First-principles data

According to PET-OMat-S (machine-learned potential), CoMn (space group Pmma) (ε_biax = -0.5% in the (001) plane) (remark: without LO-TO splitting) has a highest phonon wavenumber at q = 0 (without LO–TO splitting) of 301 1/cm. According to r2SCAN, In₃As₂Sb (space group P3m1) has a formation energy per atom of -0.32 eV/atom. At the r2SCAN level, K3Ag3As2 (space group R-3m) shows a calculated density of 4.440 g/cm3, an average nearest-neighbor distance of 2.900 Å, a unit cell dimension a of 5.972 Å, a lattice parameter c of 21.46 Å and an average distance from As to its 3 nearest neighbors of 2.557 Å. When it is measured, a = 5.99, c = 21.35 Å (diffraction). According to r2SCAN, B₁₂AsP (space group R3m) has a lattice thermal conductivity (κxx + κyy + κzz)/3 at 300 K of 138.0 W/mK, a lattice contribution to the thermal conductivity normal to the c axis at 300 K of 142.3 W/mK, a κL,c(300 K) of 129.5 W/mK and a mean κ_lat of the monoisotopic crystal at T = 300 K of 150.4 W/mK.